{"compound": "Pd3WSSe4", "space_group": "P3m1", "method": "HSE", "average DOS within approximately ±0.2 eV of the Fermi level [states/eV per atom]": 0.312}
{"compound": "rhombohedral Sc2BiSe", "space_group": "No. 160", "method": "MS1", "average DOS within approximately ±0.2 eV of the Fermi level [states/eV per atom]": 0.607, "avg. Fermi velocity vF [10⁵ m/s]": 3.378}
{"compound": "cubic NbMn2Ga", "space_group": "No. 225", "system": "in the MoMn2Ga lattice", "method": "BEEF-vdW", "average DOS within approximately ±0.2 eV of the Fermi level [states/eV per atom]": 0.851, "avg. Fermi velocity vF [10⁵ m/s]": 1.958, "spin polarization P close to the Fermi level [%]": -92.36, "maximum atom-resolved spin moment [Bohr magnetons]": 1.276}
{"compound": "rhombohedral KHfS2", "space_group": "No. 166", "method": "OFR2", "average DOS within approximately ±0.2 eV of the Fermi level [states/eV per atom]": 0.368, "avg. Fermi velocity vF [10⁵ m/s]": 5.667}
{"compound": "orthorhombic Y2Ni2Zn", "space_group": "No. 71", "method": "GGA-PBEsol", "average DOS within approximately ±0.2 eV of the Fermi level [states/eV per atom]": 0.684}
{"compound": "monoclinic Y2FeC2", "space_group": "No. 12", "system": "(001) in-plane biaxial strain of +3%", "method": "MS-PBEl", "remark": "doubtful: the cells may be in different spin or electronic states, so their differences needn't come from the stated change", "average DOS within approximately ±0.2 eV of the Fermi level [states/eV per atom]": 0.488, "spin polarization P close to the Fermi level [%]": 0.26, "maximum atom-resolved spin moment [Bohr magnetons]": 1.013}
{"compound": "monoclinic AuPSe2", "space_group": "No. 6", "system": "in the AuPS2 lattice", "method": "PBEsol+D3(BJ)", "average DOS within approximately ±0.2 eV of the Fermi level [states/eV per atom]": 0.336, "avg. Fermi velocity vF [10⁵ m/s]": 3.490}
{"compound": "tetragonal MgPbBi2", "space_group": "No. 123", "method": "DFT-LDA", "average DOS within approximately ±0.2 eV of the Fermi level [states/eV per atom]": 0.483, "avg. Fermi velocity vF [10⁵ m/s]": 9.243}
{"compound": "FeNi2Te4", "space_group": "C2/m", "system": "+1% biaxial strain in the (100) plane", "method": "AM05", "average DOS within approximately ±0.2 eV of the Fermi level [states/eV per atom]": 0.832, "spin polarization P close to the Fermi level [%]": -18.42, "maximum atom-resolved spin moment [Bohr magnetons]": 0.737}
{"compound": "trigonal Ce2GeCl2", "space_group": "No. 164", "system": "at 4 GPa", "method": "MS1", "average DOS within approximately ±0.2 eV of the Fermi level [states/eV per atom]": 0.821, "spin polarization P close to the Fermi level [%]": 95.00, "maximum atom-resolved spin moment [Bohr magnetons]": 0.885}
{"compound": "rhombohedral TiMoS3Se", "space_group": "No. 160", "method": "BEEF-vdW", "average DOS within approximately ±0.2 eV of the Fermi level [states/eV per atom]": 0.379}
{"compound": "cubic TiCo5", "space_group": "No. 216", "system": "(001) biaxial strain, ε∥ = +2.25%, ε⊥ = 0", "method": "DFT-LDA", "average DOS within approximately ±0.2 eV of the Fermi level [states/eV per atom]": 1.367, "spin polarization P close to the Fermi level [%]": -63.54, "maximum atom-resolved spin moment [Bohr magnetons]": 1.654, "E_MAE (easy axis > 0) [meV atom⁻¹]": -0.016, "magnetocrystalline anisotropy energy per unit volume (positive values favor an easy axis) [MJ/m³]": -0.227, "orbital moment m_orb of the most strongly magnetic element [Bohr magnetons]": 0.066}
{"compound": "orthorhombic NiCuIr", "space_group": "No. 74", "system": "at 4.5 GPa", "method": "r²SCAN", "average DOS within approximately ±0.2 eV of the Fermi level [states/eV per atom]": 0.889, "spin polarization P close to the Fermi level [%]": -45.64, "maximum atom-resolved spin moment [Bohr magnetons]": 0.832}
{"compound": "monoclinic NbW4PtAl2", "space_group": "No. 6", "method": "rVV10", "average DOS within approximately ±0.2 eV of the Fermi level [states/eV per atom]": 0.604}
{"compound": "cubic Sr2Au6Pb", "space_group": "No. 225", "method": "TPSS", "average DOS within approximately ±0.2 eV of the Fermi level [states/eV per atom]": 0.318}
{"compound": "orthorhombic Cu5Sn", "space_group": "No. 65", "system": "at 8 GPa", "method": "r²SCAN", "average DOS within approximately ±0.2 eV of the Fermi level [states/eV per atom]": 0.266}
{"compound": "cubic Nb7Ru", "space_group": "No. 229", "method": "GGA-PBEsol", "average DOS within approximately ±0.2 eV of the Fermi level [states/eV per atom]": 1.024}
{"compound": "trigonal Co3Pt2", "space_group": "No. 164", "system": "(0001) in-plane biaxial strain of -0.75%", "method": "PBEsol+SOC", "average DOS within approximately ±0.2 eV of the Fermi level [states/eV per atom]": 0.943, "maximum atom-resolved spin moment [Bohr magnetons]": 1.805, "max. abs. orbital moment on a single atom [Bohr magnetons]": 0.096}
{"compound": "tetragonal La2CuIrAs2O2", "space_group": "No. 115", "system": "(001) in-plane biaxial strain of -4.5%", "method": "GGA-PBEsol", "average DOS within approximately ±0.2 eV of the Fermi level [states/eV per atom]": 0.526, "elastic strain energy [meV atom⁻¹]": 29.76, "average in-plane stress (σxx + σyy)/2 (tensile > 0) [GPa]": -5.506}
{"compound": "cubic Sc3GeN", "space_group": "No. 221", "method": "WC", "average DOS within approximately ±0.2 eV of the Fermi level [states/eV per atom]": 0.592}
{"compound": "rhombohedral Mn3Zn", "space_group": "No. 166", "method": "GGA-PBEsol", "average DOS within approximately ±0.2 eV of the Fermi level [states/eV per atom]": 1.040, "avg. Fermi velocity vF [10⁵ m/s]": 2.785, "spin polarization P close to the Fermi level [%]": 15.39, "maximum atom-resolved spin moment [Bohr magnetons]": 0.642, "E_MAE (easy axis > 0) [meV atom⁻¹]": 0.013, "magnetocrystalline anisotropy energy per unit volume (positive values favor an easy axis) [MJ/m³]": 0.185}
{"compound": "hexagonal WN", "space_group": "No. 194", "method": "r²SCAN", "average DOS within approximately ±0.2 eV of the Fermi level [states/eV per atom]": 0.499}
{"compound": "Nb4W5", "space_group": "I4/mmm", "method": "GGA-PBEsol", "average DOS within approximately ±0.2 eV of the Fermi level [states/eV per atom]": 0.563}
{"compound": "monoclinic HfZr2S3Te3", "space_group": "No. 8", "method": "OFR2", "average DOS within approximately ±0.2 eV of the Fermi level [states/eV per atom]": 0.166}
{"compound": "FeB", "space_group": "Cmcm", "system": "+0.5% uniaxial strain along [010]", "expt.": "unstrained FeB (Pnma): ordered moment 1.1 μB (for Fe, 4 K, magnetisation), magnetic anisotropy constant 0.4 MJ/m³ (an effective constant for the orthorhombic crystal, at room temperature)", "method": "GGA-PBEsol", "average DOS within approximately ±0.2 eV of the Fermi level [states/eV per atom]": 0.815, "avg. Fermi velocity vF [10⁵ m/s]": 2.494, "spin polarization P close to the Fermi level [%]": -53.70, "maximum atom-resolved spin moment [Bohr magnetons]": 1.194, "E_MAE (easy axis > 0) [meV atom⁻¹]": 0.029, "magnetocrystalline anisotropy energy per unit volume (positive values favor an easy axis) [MJ/m³]": 0.599}
{"compound": "tetragonal Co3AlS4", "space_group": "No. 121", "method": "GGA-PBEsol", "average DOS within approximately ±0.2 eV of the Fermi level [states/eV per atom]": 0.929, "spin polarization P close to the Fermi level [%]": -6.67, "maximum atom-resolved spin moment [Bohr magnetons]": 0.964}
{"compound": "YCo2Si2", "space_group": "I4/mmm", "method": "vdW-DF-C09", "average DOS within approximately ±0.2 eV of the Fermi level [states/eV per atom]": 0.606}
{"compound": "orthorhombic Mn5Ni", "space_group": "No. 38", "system": "+3% [010] uniaxial strain, lateral dimensions fixed", "method": "optB88-vdW", "average DOS within approximately ±0.2 eV of the Fermi level [states/eV per atom]": 1.385}
{"compound": "monoclinic RhRu4Ni3", "space_group": "No. 10", "method": "DFT-LDA", "average DOS within approximately ±0.2 eV of the Fermi level [states/eV per atom]": 1.291}
{"compound": "RbNaAuBr4", "space_group": "Pmmm", "method": "GGA-PBEsol", "average DOS within approximately ±0.2 eV of the Fermi level [states/eV per atom]": 0.269}
{"compound": "cubic NbAg3", "space_group": "No. 221", "method": "GGA-PBEsol", "average DOS within approximately ±0.2 eV of the Fermi level [states/eV per atom]": 2.146, "avg. Fermi velocity vF [10⁵ m/s]": 1.849}
{"compound": "tetragonal RuCo2NiAl4", "space_group": "No. 123", "method": "GGA-PBEsol", "average DOS within approximately ±0.2 eV of the Fermi level [states/eV per atom]": 0.471, "G_VRH [GPa]": 110.2, "Hill Young's modulus EH [GPa]": 277.6, "single-crystal elastic constant C11 [GPa]": 304.2, "single-crystal elastic constant C12 [GPa]": 132.8, "single-crystal elastic constant C13 [GPa]": 140.4}